DFT results

Calculations on Cu₂BeF₆ (space group No. 62) with r²SCAN+rVV10 yield a largest atomic moment of 0.75 μB, a magnetisation of 0.00 T and a lead of parallel spins over the best other order of -13.8 meV per magnetic atom.
Calculations on antiperovskite Ni₃CdN with DFT (r2SCAN) yield a formation energy of -0.1 eV/atom.
With DFT (r2SCAN), we obtain for t-BaSnF₄ a computed Kane energy of the transition across the least direct gap of 3.93 eV.
With DFT (r2SCAN), we obtain for RbCu2TaS4 (space group Pbcm) a density of 4.42 g/cm³, an energy above competing phases of -15 meV/atom and a cohesive energy of 4.57 eV/atom.
With anisotropic Eliashberg theory in PBEsol, we obtain for La₂Ni₂In (space group No. 65) a superconducting temperature by anisotropic Eliashberg theory of 1.2 K. As measured, La2Ni2In (P4/mbm) has a superconducting temperature of 0.89 K (on a single crystal).
With DFT (r2SCAN), we obtain for LiAlSnS4 (space group I-4) a density-of-states mass of the electrons of 0.61 mₑ, an electron mass in the lightest direction of 0.58 mₑ, an electron mass in the heaviest direction of 0.83 mₑ, an electrons' distance to the next band at their edge of 0.91 eV, a density-of-states mass of the holes of 7.05 mₑ and a hole mass in the lightest direction of 2.59 mₑ.
With r²SCAN+rVV10, we obtain for Cs4ZnGe3Cl12 (space group R3m) a lowest optical vibration at Γ of 14 cm⁻¹, a highest vibration at Γ, with the longitudinal shift of 308 cm⁻¹ and a mean frequency of the polar vibrations of 16 cm⁻¹.
With the Bethe-Salpeter equation (on r²SCAN's bands), we obtain for C₂N₄S₂ (space group No. 12) a binding energy of the lowest singlet exciton by the Bethe-Salpeter equation of 1.419 eV and a splitting between the lowest singlet and triplet excitons of 1201.1 meV.
Calculations on Ni₂PtGa₃ (space group No. 65) with DFT-PBEsol yield a phonon-limited resistivity at 300 K of 8 μΩ cm.
With hybrid DFT (HSE06), we obtain for Al₂N₃H₃ (space group No. 44) a computed least direct gap of 3.01 eV, a density of 2.27 g/cm³ and an energy above competing phases of 104 meV/atom.
Calculations on Ca₄PdCd₃ (space group No. 123) with DFT-PBEsol yield a resistivity at 300 K of a square wire 8 nm wide of 19.5 μΩ cm.
Calculations on Heusler Ru2MnGa (space group Fm-3m) with DFT (r2SCAN) yield a largest atomic moment of 3.02 μB, a magnetisation of 0.00 T, a size of the spin polarisation at Fermi level of 0.0 % and a lead of parallel spins over the best other order of -46 meV per magnetic atom.